First-principles data

crystal  symmetry  system  experimental value  method  remark  result
Ba5Ga  P4/mmm  -  -  HSE12s  -  electronic density of states near the Fermi level (within about 0.4 eV) 1.261 states/eV per atom
Ta3Se  Pm-3n  -  -  OFR2  -  electronic density of states near the Fermi level (within about 0.4 eV) 0.494 states/eV per atom
Zn$_{3}$Pd$_{3}$ScMg$_{5}$  Imm2  -  -  r2SCAN  -  electronic density of states near the Fermi level (within about 0.4 eV) 0.375 states/eV per atom; mixing energy relative to Sc$_{2}$PdZn and Mg$_{2}$PdZn in the Fm$\bar{3}$m structure 6.038 meV/atom
Rh$_{6}$BaSi$_{4}$  P$\bar{6}$m2  -  -  BLYP  -  electronic density of states near the Fermi level (within about 0.4 eV) 0.412 states/eV per atom
In$_{3}$Ag$_{6}$Nb$_{2}$Ta  Cmmm  -  -  r²SCAN+D3(BJ)+SOC  -  electronic density of states near the Fermi level (within about 0.4 eV) 0.529 states/eV per atom
BaCaSr2Au8  C2/m  -  -  r²SCAN+D3(BJ)-ATM  -  electronic density of states near the Fermi level (within about 0.4 eV) 0.333 states/eV per atom
Mo3Co  Pm-3n  -  -  HSE12s  -  electronic density of states near the Fermi level (within about 0.4 eV) 0.527 states/eV per atom; degree of spin polarisation around E$_{F}$ 5.26 %; highest spin moment of any atom 2.625 μ_B
Pt$_{5}$Rh  P2/m  -  -  LDA  -  electronic density of states near the Fermi level (within about 0.4 eV) 1.523 states/eV per atom
Ba$_{9}$TeSe$_{2}$  C2/m  -  -  PBEsol  -  electronic density of states near the Fermi level (within about 0.4 eV) 1.310 states/eV per atom; Hill-averaged shear modulus G$_{H}$ 5.24 GPa; VRH-averaged elastic modulus E 13.84 GPa; max. Γ phonon freq. (computed cell) 122.8 cm⁻¹; mixing energy relative to Ba$_{3}$Se and Ba$_{3}$Te in the R$\bar{3}$m structure 3.036 meV/atom; polycrystalline Poisson's ratio ν (Hill average) 0.321
V$_{3}$Ta$_{2}$TiN$_{6}$  P3m1  -  -  r2SCAN  -  electronic density of states near the Fermi level (within about 0.4 eV) 0.316 states/eV per atom
SnTiNb$_{2}$S$_{8}$  P$\bar{1}$  -  -  vdW-DF  -  electronic density of states near the Fermi level (within about 0.4 eV) 0.417 states/eV per atom
NiCuMoTi$_{3}$  I4/mmm  -  -  HSEsol  -  electronic density of states near the Fermi level (within about 0.4 eV) 0.771 states/eV per atom
NiCo$_{2}$Fe$_{6}$Si$_{3}$  Imm2  -  -  HSE06  -  electronic density of states near the Fermi level (within about 0.4 eV) 0.273 states/eV per atom; degree of spin polarisation around E$_{F}$ -1.04 %; highest spin moment of any atom 3.149 μ_B
TaAu  Cmmm  -  -  vdW-DF2  -  electronic density of states near the Fermi level (within about 0.4 eV) 0.771 states/eV per atom
Sn$_{3}$Rh$_{4}$Nb$_{4}$Sb  P$\bar{4}$3m  -0.5% biaxial strain in the (111) plane  -  TM  -  electronic density of states near the Fermi level (within about 0.4 eV) 0.870 states/eV per atom
θ-manganese mononitride  -  +2.4% biaxial strain in the (001) plane, other dimensions held  unstrained MnN (θ, tetragonally distorted rocksalt, I4/mmm): ordered moment 3.3 μB (for Mn, 298 K, neutron powder diffraction)  LDA  -  electronic density of states near the Fermi level (within about 0.4 eV) 0.535 states/eV per atom; highest spin moment of any atom 3.083 μ_B
W$_{3}$Ta$_{2}$HfC$_{6}$  P4/mmm  on the lattice of HfTa2Nb3C6  -  LDA  -  electronic density of states near the Fermi level (within about 0.4 eV) 0.419 states/eV per atom
Cd2AgAu5  I4/mmm  -  -  PBEsol  -  electronic density of states near the Fermi level (within about 0.4 eV) 0.299 states/eV per atom; max. Γ phonon freq. (computed cell) 159.5 cm⁻¹
PtCo  Pmma  -  PtCo (P4/mmm): ordered moment 1.7 μB (powder, for Co, neutron diffraction)  PBEsol  not the ground state  electronic density of states near the Fermi level (within about 0.4 eV) 1.454 states/eV per atom; highest spin moment of any atom 1.870 μ_B
Ag$_{4}$Nb  I4/m  -  -  r2SCAN  -  electronic density of states near the Fermi level (within about 0.4 eV) 0.769 states/eV per atom; max. Γ phonon freq. (computed cell) 180.3 cm⁻¹
NbWC$_{2}$  P31m  -  -  r2SCAN  -  electronic density of states near the Fermi level (within about 0.4 eV) 0.303 states/eV per atom
InB$_{5}$Sb$_{6}$  P3m1  -  -  r²SCAN+SOC  -  electronic density of states near the Fermi level (within about 0.4 eV) 0.207 states/eV per atom
CuPd$_{3}$  Pm$\bar{3}$m  -  -  vdW-DF-cx  -  electronic density of states near the Fermi level (within about 0.4 eV) 0.996 states/eV per atom
Ag$_{2}$GeTe$_{3}$  Cm  -  -  HSE06  -  electronic density of states near the Fermi level (within about 0.4 eV) 0.129 states/eV per atom
Sn$_{4}$P$_{5}$N$_{3}$  R3  -  -  optB88-vdW  -  electronic density of states near the Fermi level (within about 0.4 eV) 0.250 states/eV per atom
Ga$_{2}$SrBaSi$_{2}$  Pmm2  -  -  r2SCAN  -  electronic density of states near the Fermi level (within about 0.4 eV) 0.377 states/eV per atom; max. Γ phonon freq. (computed cell) 362.2 cm⁻¹; mixing energy relative to SrGaSi and BaGaSi in the P$\bar{6}$m2 structure 10.21 meV/atom
Cs₂ZnCl₃F₂  Amm2, No. 38  -  -  r²SCAN+SOC  -  electronic density of states near the Fermi level (within about 0.4 eV) 1.154 states/eV per atom
Pd$_{2}$NiNb$_{3}$Ti$_{6}$  Cmmm  +3.38% shear strain between [100] and [001]  -  PBEsol  -  electronic density of states near the Fermi level (within about 0.4 eV) 1.016 states/eV per atom; energy difference ΔE with respect to the unstrained lattice 3.526 meV/atom; shear stress component 2.178 GPa
ZnTa₃B₈  P6/mmm, No. 191  -  -  r2SCAN  -  electronic density of states near the Fermi level (within about 0.4 eV) 0.227 states/eV per atom
Rh4Cu  I4/m  -  -  HSE06  -  electronic density of states near the Fermi level (within about 0.4 eV) 0.845 states/eV per atom
Al$_{2}$V$_{3}$Nb$_{3}$  I4mm  -  -  r²SCAN+rVV10  -  electronic density of states near the Fermi level (within about 0.4 eV) 0.745 states/eV per atom; mixing energy relative to V$_{3}$Al and Nb$_{3}$Al in the P4/mmm structure 50.99 meV/atom
Ga$_{4}$Sr  Fmmm  -  -  BEEF-vdW  doubtful  electronic density of states near the Fermi level (within about 0.4 eV) 0.263 states/eV per atom